Computed values

| Compound | Space group | Case | measured | Functional | Result |
|---|---|---|---|---|---|
| Ti3AlC(310) slab | Pm-3m | - | - | DFT (r2SCAN) | γ_surf 2.48 J/m² |
| CaMgCu2As2 | Pnnm | - | - | DFT (r2SCAN) | mass density 5.13 g/cm3; cohesive energy 3.52 eV atom⁻¹; DOS(E_F) 0.032 per eV per atom |
| Hf2AsS2 | R-3m | - | - | rev-vdW-DF2 | mass density 7.78 g/cm3; DOS(E_F) 0.34 per eV per atom |
| potassium tetrafluoroaluminate | P4/mbm | - | - | hybrid DFT (HSE06) | calculated minimum direct band gap 9.69 eV |
| Li3CuS2 | P-4m2 | temperature: 300, bands: hse06, carriers: holes, doping: 19 | - | strained cells' stresses (r2SCAN) | longitudinal elastic constant supplied to AMSET 108 GPa |
| Cs3Nb(O2)4 | I-42m | - | - | DFT (r2SCAN) | r2SCAN-calculated ε_inf 2.81 |
| YTe5 | Cmcm | - | - | r2SCAN+rVV10 | plasma frequency averaged over directions in the layer plane 6.96 eV |
| Th2Be2I | P63/mmc | - | - | DFT (r2SCAN) | E_f -0.41 eV atom⁻¹ |
| Hf2CN | R-3m | - | - | DFT (r2SCAN) | energy width of the hyperbolic regime 0.00 eV; CIELAB chroma 33; L* value 64; CIELAB a* 20; CIE b* 26; lowest of the three principal plasma energies 6.65 eV |
| Ga2UO6 | P-31m | - | - | DFT (r2SCAN) | mass density 7.83 g/cm3; E_compound − E_competing phases 35 meV atom⁻¹; cohesive energy 5.69 eV atom⁻¹ |
| BaPd2P2 | I4/mmm | wavelength: 633, thickness: 10 | - | DFT (PBEsol) | lowest of the three principal plasma energies 3.35 eV; principal plasma energy ratio ħω_p,mid/ħω_p,max 1; spectral reflectance at 633 nm 46 %; negative of the ratio of the real to the imaginary part of the permittivity at 633 nm 0.30; L* value 66; CIELAB a* 6 |
| chalcopyrite silver aluminum selenide | I-42d | - | - | a calculation of effective masses (r2SCAN on HSE06's structure, without spin-orbit coupling) | average hole effective mass 1.34 m0; conduction-band density of states effective mass 0.17 m0; m*_e along the lightest axis 0.17 m0; electron effective mass in the heaviest direction 0.18 m0; splitting between the lowest and next conduction bands at the conduction band minimum 1.15 eV; hole density-of-states effective mass 1.89 m0 |
| rubidium tribromide | Pnma | - | - | DFT (r2SCAN) | mass density 3.74 g/cm3; E_compound − E_competing phases -37 meV atom⁻¹; cohesive energy 2.25 eV atom⁻¹ |
| AgNbBr3Cl3 | C2 | - | - | hybrid DFT (HSE06) | calculated E_g 2.00 eV |
| CaTl2Sn | P4/mmm | - | - | DFT (r2SCAN) | solar absorptance of a flat surface 19 %; negative of the ratio of the real to the imaginary part of the permittivity at 633 nm 1.31; spectral reflectance at 633 nm 78 %; T_vis (daylight, 10 nm thick film) 25 % |
| K2NbO3(OH) | Fdd2 | - | - | DFT (r2SCAN) | mass density 3.70 g/cm3; E_compound − E_competing phases -10 meV atom⁻¹; cohesive energy 5.01 eV atom⁻¹ |
| zirconium nitride fluoride | P21/c | - | - | r2SCAN+rVV10 | mean refractive index change per unit pressure 0.82 10⁻³ per GPa; maximum stress-optic coefficient 13.38 per TPa; maximum M_2 (longitudinal acoustic mode) 2.51 10⁻¹⁵ s³/kg; maximum Brillouin figure of merit n⁷p²/(ρv) 291 10⁻⁹ m² s/kg |
| MgRuGe | I4mm | - | - | DFT (PBEsol) | ρ(300 K) 40.0 μΩ·cm |
| RbAu(IO3)4 | C2 | - | - | DD-r2SCANH with spin-orbit coupling | DD-r²SCANH direct–fundamental gap difference E_g,dir − E_g 0.18 eV |
| La4NTe4 | P-43m | - | - | r2SCAN+rVV10 | E_f -1.85 eV atom⁻¹ |
| ilmenite-type zinc metagermanate | - | gap: HSE06, wavelength: 589, thickness: 500 | - | an independent-particle absorption spectrum (r2SCAN, shifted to HSE06's gap) | calculated offset of the absorption edge above E_g 0.36 eV; polarization-dependent absorption edge shift 0.01 eV; α(589 nm) 0.00 per μm; maximum theoretical power conversion efficiency (PCE) of a solar absorber layer 500 nm thick 0.0 %; optical constant n at 589 nm 1.94; 589 nm birefringence 0.023 |
| Li2RhAs | F-43m | - | - | DFT (PBE) | magnetization M 0.00 Bohr magnetons per atom |
| Rb4Hg3Sn3F18 | P-3 | - | - | r2SCAN+rVV10 with independent particles and HSE06's gap | IPA optical dielectric constant 2.89; maximum theoretical power conversion efficiency (PCE) of a solar absorber layer 500 nm thick 2.1 %; α(589 nm) 0.00 per μm |
| zirconium tetrachloride | Fdd2 | - | ZrCl4 (P2/c): volume 27.82 Å³/atom (diffraction) | r2SCAN+rVV10 | average volume per atom 25.6 Å³ per atom |